Simulation summary

Task: estimate the DFT (PBEsol) result for ferroelectric LiNbO3 (biaxial ε∥ = +0.8%, (10-10) plane).
Answer: average volume per atom 10.6 A^3/atom
Experimentally, unstrained LiNbO3 (R3c) has a volume of 10.62 Å³/atom (300 K, diffraction).